| compound | symmetry | method | remark | result | lab value |
|---|---|---|---|---|---|
| hexagonal GaNb₃C₂ | P6₃/mmc, hexagonal | PET-OMAD-S (machine-learned potential) | - | single-crystal elastic constant C44 135.2 GPa; Hill-averaged Poisson ratio 0.263; longitudinal sound speed in the polycrystalline material 6.487 km/s; shear sound speed (polycrystalline) 3.678 km/s; Debye temperature derived from elastic moduli 515.8 K | - |
| hexagonal Sn₂Rh₃Ba | P6/mmm, hexagonal | PBEsol | - | single-crystal elastic constant C44 71.13 GPa; direction-averaged Drude plasma frequency 4.306 eV; Drude ħω_p (ab-plane component) 2.840 eV; Drude plasma energy ħω_p along the c axis 6.283 eV; ⟨ρλ⟩ (orientational average) 18.20 10⁻¹⁶ Ω m²; bulk resistivity × MFP, basal plane 32.62 10⁻¹⁶ Ω m² | - |
| stannite copper cadmium tin selenide | - | PBEsol | - | single-crystal elastic constant C44 29.48 GPa; Hill-averaged Poisson ratio 0.347; longitudinal sound speed in the polycrystalline material 3.953 km/s; shear sound speed (polycrystalline) 1.915 km/s; Debye temperature derived from elastic moduli 221.9 K | - |
| hexagonal lead monoselenide (PbSe) | P6₃/mmc, hexagonal | r2SCAN | - | single-crystal elastic constant C44 36.78 GPa; Hill-averaged Poisson ratio 0.287; longitudinal sound speed in the polycrystalline material 3.240 km/s; shear sound speed (polycrystalline) 1.770 km/s; Debye temperature derived from elastic moduli 189.4 K | PbSe (Fm-3m): Poisson's ratio 0.291 (isotropic average of measured elastic constants), transverse speed of sound 1750 m/s (300 K, ultrasonic pulse-echo), Debye temperature 156 K (0 K); PbSe (NaCl type, Fm-3m): longitudinal speed of sound 3220 m/s |
| tetragonal Au₂Mo₃ | I4/mmm, tetragonal | PET-OMAD-S (machine-learned potential) | - | single-crystal elastic constant C44 104.1 GPa; Hill-averaged Poisson ratio 0.355; longitudinal sound speed in the polycrystalline material 4.758 km/s; shear sound speed (polycrystalline) 2.253 km/s; Debye temperature derived from elastic moduli 300.1 K | - |
| rhombohedral MnTi₃Mo₂ | R3̄m, rhombohedral | HSEsol | - | single-crystal elastic constant C44 84.83 GPa; Hill-averaged Poisson ratio 0.298; longitudinal sound speed in the polycrystalline material 6.471 km/s; shear sound speed (polycrystalline) 3.473 km/s; Debye temperature derived from elastic moduli 471.1 K | - |
| tetragonal Pt₂ScMgSr | I4̄m2, tetragonal | PET-OMat-S (machine-learned potential) | - | single-crystal elastic constant C44 25.52 GPa; Hill-averaged Poisson ratio 0.334; longitudinal sound speed in the polycrystalline material 3.735 km/s; shear sound speed (polycrystalline) 1.863 km/s; Debye temperature derived from elastic moduli 219.4 K | - |
| tetragonal ScBa₂O₃F | P4/nmm, tetragonal | SevenNet-l3i5+D3(BJ) (machine-learned potential) | - | single-crystal elastic constant C44 33.03 GPa; Hill-averaged Poisson ratio 0.285; longitudinal sound speed in the polycrystalline material 5.057 km/s; shear sound speed (polycrystalline) 2.772 km/s; Debye temperature derived from elastic moduli 357.8 K | - |
| MgRu2Al3 | P4/mmm | MACE-MPA-0 (machine-learned potential) | - | single-crystal elastic constant C44 73.78 GPa; Hill-averaged Poisson ratio 0.260; longitudinal sound speed in the polycrystalline material 6.363 km/s; shear sound speed (polycrystalline) 3.623 km/s; Debye temperature derived from elastic moduli 485.5 K | - |
| trigonal IrRuSrS₆ | P312, trigonal | SevenNet-l3i5 (machine-learned potential) | - | single-crystal elastic constant C44 23.30 GPa; Hill-averaged Poisson ratio 0.388; longitudinal sound speed in the polycrystalline material 4.835 km/s; shear sound speed (polycrystalline) 2.067 km/s; Debye temperature derived from elastic moduli 257.3 K | - |
| tetragonal Zn₄HgSSe₄ | I4̄m2, tetragonal | Stillinger-Weber (force field) | - | single-crystal elastic constant C44 31.23 GPa; Hill-averaged Poisson ratio 0.323; longitudinal sound speed in the polycrystalline material 4.175 km/s; shear sound speed (polycrystalline) 2.135 km/s; Debye temperature derived from elastic moduli 249.7 K | - |
| Rb2Li2SrP2 | R-3m | MACE-MPA-0 (machine-learned potential) | - | single-crystal elastic constant C44 2.74 GPa; Hill-averaged Poisson ratio 0.332 | - |
| cubic NiZnP | F4̄3m, cubic | PBEsol | - | single-crystal elastic constant C44 46.74 GPa; direction-averaged Drude plasma frequency 5.986 eV; ⟨ρλ⟩ (orientational average) 8.370 10⁻¹⁶ Ω m²; Hill-averaged Poisson ratio 0.371; longitudinal sound speed in the polycrystalline material 5.454 km/s; shear sound speed (polycrystalline) 2.469 km/s | - |
| SnCd2SSe2 | P3m1 | PET-MAD-S 1.6 (machine-learned potential) | - | single-crystal elastic constant C44 30.07 GPa; Hill-averaged Poisson ratio 0.311; longitudinal sound speed in the polycrystalline material 3.954 km/s; shear sound speed (polycrystalline) 2.069 km/s; Debye temperature derived from elastic moduli 240.9 K | - |
| tetragonal CoLi₂Ba₂O₂Se₂ | I4/mmm, tetragonal | PET-OMat-S (machine-learned potential) | doubtful: it relaxed to a cell whose proportions differ from the given one's by over 8% | single-crystal elastic constant C44 37.48 GPa; Hill-averaged Poisson ratio 0.256; longitudinal sound speed in the polycrystalline material 4.489 km/s; shear sound speed (polycrystalline) 2.571 km/s; Debye temperature derived from elastic moduli 315.0 K | - |
| trigonal Ga₃SbTe₂ | P3̄m1, trigonal | PET-OMat-S (machine-learned potential) | - | single-crystal elastic constant C44 17.15 GPa; Hill-averaged Poisson ratio 0.365; longitudinal sound speed in the polycrystalline material 3.277 km/s; shear sound speed (polycrystalline) 1.510 km/s; Debye temperature derived from elastic moduli 172.5 K | - |
| Li4RaSb2 | R-3m | PET-MAD-S 1.6 (machine-learned potential) | - | single-crystal elastic constant C44 13.52 GPa; Hill-averaged Poisson ratio 0.213; longitudinal sound speed in the polycrystalline material 3.438 km/s; shear sound speed (polycrystalline) 2.076 km/s; Debye temperature derived from elastic moduli 230.9 K | - |
| cubic VTaSc₆O₂ | Fm3̄m, cubic | PBEsol | - | single-crystal elastic constant C44 73.37 GPa; highest spin magnetic moment among all atomic sites 2.323 μB; Hill-averaged Poisson ratio 0.295; longitudinal sound speed in the polycrystalline material 5.756 km/s; shear sound speed (polycrystalline) 3.102 km/s; Debye temperature derived from elastic moduli 403.8 K | - |
| trigonal Mg₃CdSeTe₃ | P3m1, trigonal | PET-MAD-S 1.6 (machine-learned potential) | - | single-crystal elastic constant C44 8.67 GPa; Hill-averaged Poisson ratio 0.369; longitudinal sound speed in the polycrystalline material 3.564 km/s; shear sound speed (polycrystalline) 1.625 km/s; Debye temperature derived from elastic moduli 171.4 K | - |
| tetragonal Al₄ZnIr₅ | P4/mmm, tetragonal | PET-MAD-S 1.6 (machine-learned potential) | - | single-crystal elastic constant C44 129.9 GPa; Hill-averaged Poisson ratio 0.254; longitudinal sound speed in the polycrystalline material 5.201 km/s; shear sound speed (polycrystalline) 2.988 km/s; Debye temperature derived from elastic moduli 415.2 K | - |
| rhombohedral Sn₃Al₃Sr₂BaH₃ | R3, rhombohedral | MACE-MPA-0 (machine-learned potential) | - | single-crystal elastic constant C44 32.12 GPa; Hill-averaged Poisson ratio 0.239; longitudinal sound speed in the polycrystalline material 4.119 km/s; shear sound speed (polycrystalline) 2.411 km/s; Debye temperature derived from elastic moduli 280.1 K | - |
| tetragonal Ga₂InPAs₂ | I4̄m2, tetragonal | PET-OMat-S (machine-learned potential) | - | single-crystal elastic constant C44 43.47 GPa; Hill-averaged Poisson ratio 0.262; calculated Vickers hardness (empirical relation) 5.086 GPa; longitudinal sound speed in the polycrystalline material 4.620 km/s; shear sound speed (polycrystalline) 2.623 km/s; Debye temperature derived from elastic moduli 298.5 K | - |
| tetragonal BaGeP₂ | I4̄2d, tetragonal | SevenNet-0 (machine-learned potential) | - | single-crystal elastic constant C44 10.25 GPa; Hill-averaged Poisson ratio 0.385; longitudinal sound speed in the polycrystalline material 3.736 km/s; shear sound speed (polycrystalline) 1.616 km/s; Debye temperature derived from elastic moduli 183.0 K | - |
| hexagonal Bi₂Al₂Sr | P6₃/mmc, hexagonal | PBEsol | - | single-crystal elastic constant C44 23.17 GPa; Hill-averaged Poisson ratio 0.261; longitudinal sound speed in the polycrystalline material 3.485 km/s; shear sound speed (polycrystalline) 1.982 km/s; Debye temperature derived from elastic moduli 207.5 K | - |